Calculated properties

| Compound | Symmetry | Theory | Remark | top zone-centre optical mode [cm^-1] | experiment |
|---|---|---|---|---|---|
| BaAgScSeS2 | Cmcm | DFT (r2SCAN) | without LO-TO splitting | 304 | - |
| bismuth tellurium iodide | P3m1, no. 156 | r2SCAN+rVV10 | without LO-TO splitting | 153 | highest zone-centre phonon 150 cm⁻¹ (trigonal layered ambient-pressure phase, single crystal, polarised Raman spectroscopy) |